DFT results

Calculations on BiVO4 in I-4m2, no. 119 (at 5 GPa) with vdW-DF-C09 yield a volume of 14.0 Å³/atom. When BiVO4 (Pbcn) at ambient pressure is measured, the volume is 13.51 Å³/atom (diffraction).